Calculated properties

pair of neutral Ar and As atoms in vacuum, state: lowest found, energy reference: free atoms
functional: scalar-relativistic ωB97M-V
remark: not checked against measurements
E_int at R = 3 Å: 0.205 eV
E_int at R = 3.25 Å: 0.079 eV
E_int at R = 3.5 Å: 0.024 eV

an O vacancy near the interface of amorphous SiO2 on amorphous InGaZnO4, 0.3 Å into the amorphous SiO2 from interface 1
functional: HSE06 hybrid DFT
remark: one site in one model; one charge is only metastable; a nearby site is lower; a lower state of another sort isn't counted; this method missed its lab check
thermodynamic transition level ε(+2/+1) relative to the valence band maximum of amorphous InGaZnO4: 2.99 eV
thermodynamic transition level ε(+2/0) relative to the valence band maximum of amorphous InGaZnO4: 2.69 eV

otherwise H-saturated 4H-SiC(0001), reaction PH2* → PH* + H* (decomposition of an adsorbed fragment; the group's H moves to a surface Si atom that is two bonds from its site) at two neighbouring top atoms (Si-PH2 and bare Si), periodic surface cell, 0.98 nm²
functional: r2SCAN+rVV10
Bader net atomic charge on the reacting Si atom, transition state: 2.40 e
Bader net atomic charge on the reacting P atom, transition state: -0.01 e
Bader net atomic charge on the reacting H atom, transition state: -0.29 e

(100) surface of Si0.5Ge0.5 in the 2×1 reconstruction with one F at each end of every dimer, etch step (*Ge)2(*GeF)SiF + HF(g) → (*Ge)(*GeF)SiF2 + *GeH (HF breaking the Si-Ge back bond), at the Si atom initially bonded to one F (1.59 Å) and three Ge (2.38, 2.38, 2.46 Å), 2.38 Å bond cleaved, 1.22 nm² surface cell
functional: r2SCAN+rVV10
remark: one random arrangement of the alloy
vibrational zero-point correction to ΔE‡ with respect to the pre-reaction adsorption complex: -0.10 eV
zero-point energy difference, transition state minus isolated reactants: -0.02 eV
change in zero-point energy upon adsorption, before reaction: 0.07 eV
ZPE correction to ΔE_rxn (product relative to separated reactants): 0.01 eV

the gas-phase reaction [LuBr3]2 → 2 LuBr3
functional: a collision-limit estimate on ωB97M(2)//PBE0-D3(BJ)
remark: not checked against measurements
log10(k∞,max/s⁻¹) at 200 °C: -5.5
log10(k∞,max/s⁻¹) at 300 °C: -1.2
log10(k∞,max/s⁻¹) at 400 °C: 1.8

Rh(cyclo[CH2CH2CHCHCH2CHCHCH])(EtCp) adsorbed on Rh(211)
functional: RPBE//rev-vdW-DF2
remark: the same calculation in rev-vdW-DF2 missed its lab check; some starts fell apart, so it may be short-lived
reaction energy of formation from solid rhodium, gaseous CH4 and gaseous H2: 17.23 eV

formation of CH2CC* and CH2* from CH2C(C)CH2* on the Mo/N-terminated (001) facet of β-phase Mo2N
functional: r2SCAN+rVV10//rev-vdW-DF2
remark: the same calculation in rev-vdW-DF2 missed its lab check; the program warned about an electronic state
transition-state energy relative to the adsorbed reactant: 1.64 eV

hexagonal AlN (P63mc, No. 186), (10-10) cleavage through a layer of interstitial H, WZ phase, H coverage of the plane 1.62 nm⁻² = 1 per 4 primitive surface cells, cell charge q = 0, interlayer distance at the cut 1.79 Å, both surfaces Al–N terminated
functional: r2SCAN meta-GGA
unrelaxed cleavage energy at full separation: 5.712 J/m^2

formerly bare MgO(100) after exchanging 5.7 O per nm² for Cl at 2 Cl per O, 1.41 nm^2 surface supercell
functional: r2SCAN+rVV10
remark: a rebuilt layer, which a real surface needn't reach
change in vacuum level on surface modification, aligned to the potential in the slab interior: 1.90 eV

Al2O3 (amorphous, 7.2 surface OH per nm²), surface Al atom (bonded to 5 O, and to O of the adsorbate; 1.9 Å below the adsorbate-free surface's top heavy atom) beside intact adsorbed SiMe3(OEt), surface concentration Γ = 0.90 nm⁻²
functional: r2SCAN on r2SCAN+rVV10 geometries
remark: one small patch, and a learned potential made the glass; the surface is metastable, as it has a lower form
Bader effective charge of aluminum in the ground state: 2.52 e
Al Bader charge (core-hole state, incl. hole charge): 2.97 e

transition state of the gas-phase ligand metathesis of MoOCl4 with Al(CH3)3 yielding MoO(CH3)Cl3 and Al(CH3)2Cl, singlet pathway, elementary step 2 of 2
functional: ωB97X-D3(BJ)
separation of the aluminum and chlorine atoms between which the reaction forms a bond: 2.17 Å
Al-Cl Mayer bond order (bond formed by the reaction): 0.83

O vacancy with added 2 F near the interface of HfO2/SiO2 on Si0.75Ge0.25(001) strained to Si, in amorphous SiO2 on top of Si0.75Ge0.25(001), 0.1 Å away from their boundary, interface 1
functional: HISS
remark: one site in one model; not checked against measurements
passivation energy referenced to molecular F2 (negative = exothermic, E_F at mid-gap of Si0.75Ge0.25): -8.32 eV
passivation reaction energy (negative if exothermic) from 2 HF, releasing H2 (Fermi level at mid-gap of Si0.75Ge0.25): -2.24 eV

one In atom on free-standing monolayer 1T-TiS2 with two S vacancies, one in each face and as close as they can be, where it lands
functional: r2SCAN+rVV10
net Bader charge of In: 0.71 e
shortest In–S interatomic distance: 2.85 Å
shortest In–Ti interatomic distance: 3.48 Å

Ba5Sn3 (I4/mcm)
functional: r2SCAN meta-GGA
a-axis lattice constant: 9.063 Å
lattice parameter c: 17.194 Å
observed: a = 9.02, c = 16.78 Å (diffraction)

gas-phase reaction SbH2Br → SbH + HBr
functional: CCSD(T)//PBE0-D3(BJ)
remark: not checked against measurements; the products need a change of spin
ΔH‡_298K for a single step: 213.1 kJ mol⁻¹

rock-salt Al0.75Sc0.25N doped with 8.33 at.% Lu (cation basis), σ = 0, single SQS configuration, Al32Sc12Lu4N48
functional: DFT-LDA
remark: the same calculation in HSE06 missed its lab check
calculated band gap (counting any defect levels): 0.97 eV